First-principles data

monoclinic HfGeSiO6 (space group P2, #3) / DFT (PBE) / formation energy -2.47 eV/atom
cubic Ti2CaSrO6 (space group Fm-3m, #225) / DFT-LDA (remark: doubtful: it includes the strain energy of another functional's geometry) / formation energy -3.53 eV/atom
Ca2InSbO6 (space group P4/mmm) / DFT (PBEsol) / formation energy -2.06 eV/atom
Nb2GeSn (space group P-6m2) / PET-MAD-S 1.6 (machine-learned potential) / formation energy -0.18 eV/atom
trigonal SnHf2Pb3O9 (space group P3m1, #156) / MACE-MPA-0 (machine-learned potential) / formation energy -2.34 eV/atom
hexagonal WTiN2 (space group P-6m2, #187), ordering with P-6m2 symmetry, 8% of pairs unlike / r2SCAN meta-GGA / formation energy -0.98 eV/atom
trigonal Si3Ge2Sn (space group P3m1, #156) / PET-OMAD-S (machine-learned potential) / formation energy 0.08 eV/atom
tetragonal ZrPbO3 (space group P4mm, #99) / r2SCAN meta-GGA / formation energy -2.75 eV/atom
monoclinic ordered Zr0.5Ti0.5Se2 (space group P21/m, #11) / RPBE (remark: doubtful: it includes the strain energy of another functional's geometry) / formation energy -1.00 eV/atom
trigonal In4TeSe2S (space group P3m1, #156) / DFT-LDA / formation energy -0.43 eV/atom
Pt4Zn3Ge3 (space group P2/m) / DFT (PBE) / formation energy -0.39 eV/atom
rhombohedral Bi2S3 (space group R-3m, #166) / DFT (PBEsol) / formation energy 0.17 eV/atom [experimental value: Bi2S3 (D5_8 type, Pnma): formation enthalpy = -149 kJ/mol, or -0.309 eV/atom (298 K)]
Cs2LiGaI6 (space group P4/mmm) / PBE+D3(BJ) (remark: doubtful: it includes the strain energy of another functional's geometry) / formation energy -1.32 eV/atom
monoclinic Sn3Ge4SeTe6 (space group Cm, #8) / DFT-LDA (remark: doubtful: it includes the strain energy of another functional's geometry) / formation energy -0.15 eV/atom
Hf2Zr2C3P (space group R-3m) / r2SCAN meta-GGA (remark: doubtful: it includes the strain energy of another functional's geometry) / formation energy -1.19 eV/atom
trigonal ScLuY2O6 (space group P3m1, #156), ordering with P3m1 symmetry, 10% of pairs unlike / DFT (PBE) / formation energy -3.51 eV/atom
tetragonal VWN2 (space group P4/mmm, #123) / DFT (PBEsol) (remark: doubtful) / formation energy -0.58 eV/atom
tetragonal TaCo2Ti (space group P4/mmm, #123) / MACE-MPA-0 (machine-learned potential) (remark: not the ground state) / formation energy -0.24 eV/atom
tetragonal ordered Hf0.5Ti0.5O2 (space group I41/a, #88) / r2SCAN meta-GGA / formation energy -3.55 eV/atom [experimental value: Hf0.5Ti0.5O2 (orthorhombic alpha-PbO2 type, disordered, Pbcn): formation enthalpy = -3.513 eV/atom (powder, 298 K, oxide-melt solution calorimetry with tabulated oxide enthalpies)]
orthorhombic Gd3LaO4Cl4 (space group Amm2, #38) / PBE+U / formation energy -3.51 eV/atom
monoclinic LaSb3O8 (space group Cm, #8) / MACE-MPA-0 (machine-learned potential) / formation energy -1.99 eV/atom
monoclinic IrTi5Hf2Si8 (space group Pm, #6) / r2SCAN meta-GGA / formation energy -0.72 eV/atom
trigonal AuAgClBr (space group P3m1, #156) / DFT (PBE) (remark: doubtful: it includes the strain energy of another functional's geometry) / formation energy -0.22 eV/atom
MnCuAs (space group Pmm2) / DFT (PBE) / formation energy -0.08 eV/atom
cubic CoVSi (space group F-43m, #216) / PET-OMat-S (machine-learned potential) / formation energy -0.54 eV/atom
hexagonal InBaBO3F2 (space group P-62c, #190) / revPBE / formation energy -2.54 eV/atom
rhombohedral B2NP (space group R3m, #160) / DFT (PBE) / formation energy -0.26 eV/atom
hexagonal CuNi (space group P-6m2, #187) / SCAN / formation energy 0.07 eV/atom
orthorhombic PtCo2O4 (space group Imma, #74) / r2SCAN meta-GGA (remark: not the ground state) / formation energy -0.94 eV/atom
cubic PbHfO3 (space group Pm-3m), started as Pm-3m / DFT (PBEsol) / formation energy -2.63 eV/atom
tetragonal Cu2GeO4 (space group I-42m, #121) / r2SCAN meta-GGA / formation energy -1.07 eV/atom
monoclinic ordered WGe0.75Si1.25 (space group Cm, #8) / PET-MAD-S 1.6 (machine-learned potential) / formation energy -0.12 eV/atom